DFT results

compound & symmetry & functional & remark & formation energy per atom [eV per atom] & measured \\
\hline
IrRh$_6$Cd & P4/mmm & DFT-PBEsol & - & 0.01 & - \\
TiW$_3$Co$_8$ & P3m1 & vdW-DF & doubtful: it includes the strain energy of another functional's geometry & 0.03 & - \\
Ag$_2$CuSn & P4/mmm & DFT-PBEsol & - & 0.03 & - \\
Ru$_{12}$Al$_2$Ga & I4/m & TM & doubtful: it includes the strain energy of another functional's geometry & -0.05 & - \\
C$_6$H$_{10}$Cl$_4$N$_4$Pt & P$\bar{1}$ & rVV10 & - & -0.26 & - \\
Ba3P2O2S6 & P-3m1 & r2SCAN-L & doubtful: it includes the strain energy of another functional's geometry & -1.81 & - \\
TiIr & Pmma & SCAN & - & -1.08 & - \\
CaVSe$_3$ & Pnma & OFR2 & doubtful: it includes the strain energy of another functional's geometry & -1.19 & - \\
BaPbTa2O6 & P4/mmm & r2SCAN+rVV10 & doubtful: it includes the strain energy of another functional's geometry & -2.77 & - \\
HfZrPtS$_6$ & Cm & r2SCAN+rVV10 & - & -1.37 & - \\
NbWPtCu & Pmm2 & DFT-r2SCAN & - & -0.11 & - \\
V$_3$ZnN$_2$ & P6$_3$/mmc & DFT-HSE06 & doubtful: it includes the strain energy of another functional's geometry & -0.84 & - \\
TaZrC2 & C2/m & DFT-PBEsol & - & -0.83 & - \\
V$_2$MoO$_8$ & Cmm2 & WC & doubtful: it includes the strain energy of another functional's geometry & -2.13 & - \\
Ru8Ge & I4/mmm & DFT-r2SCAN & - & 0.06 & - \\
PbTi$_4$O$_9$ & C2 & optB88-vdW & doubtful: it includes the strain energy of another functional's geometry & -3.04 & - \\
PbGa$_2$ & I4/mmm & DFT (LDA) & doubtful: it includes the strain energy of another functional's geometry & 0.09 & - \\
Cu$_3$Se$_2$ & R32 & SevenNet-l3i5 (machine-learned potential) & - & -0.13 & Cu3Se2 (P-421m): formation enthalpy = -98.9 kJ/mol (powder, 298.15 K, calorimetry) \\
SnZn$_5$Se$_5$Te & P3m1 & DFT-PBEsol & - & -0.38 & - \\
Ti2SiPTe2 & P-4m2, tetragonal & PET-OMat-S (machine-learned potential) & doubtful: it includes the strain energy of another functional's geometry & -0.71 & - \\
Ge$_8$SiC$_7$ & P3m1 & rev-vdW-DF2 & - & 0.75 & - \\
ScZrNO$_2$ & I2$_1$2$_1$2$_1$ & DFT-HSE06 & doubtful: two programs disagree under PBEsol & -2.84 & - \\
Ta$_2$MoOs & Fm$\bar{3}$m & DFT-r2SCAN & - & -0.45 & - \\
Mg4SSe2Te & C2 & DFT-r2SCAN & - & -1.39 & - \\
W4Ru5Ag & C2/m & DFT (LDA) & doubtful: it includes the strain energy of another functional's geometry & 0.16 & - \\
HfNiGa$_2$ & Cmcm & DFT-PBEsol & - & -0.59 & - \\
AuCu5Sn2 & Pmm2 & DFT (LDA) & doubtful: it includes the strain energy of another functional's geometry & -0.02 & - \\
Cu$_3$In$_4$ & C2/m & DFT-PBEsol & - & 0.02 & - \\
Ag$_7$Al & P$\bar{1}$ & DFT-PBEsol & - & -0.05 & - \\
TiFeSi & P6$_3$/mmc & DFT-r2SCAN & doubtful: it includes the strain energy of another functional's geometry & -0.39 & - \\
MnTaMoIr & F$\bar{4}$3m & SCAN & doubtful: it includes the strain energy of another functional's geometry & -0.37 & - \\
nitrosyl bromide & Pnma & PBEsol+D3(BJ) & doubtful: it includes the strain energy of another functional's geometry & -0.14 & - \\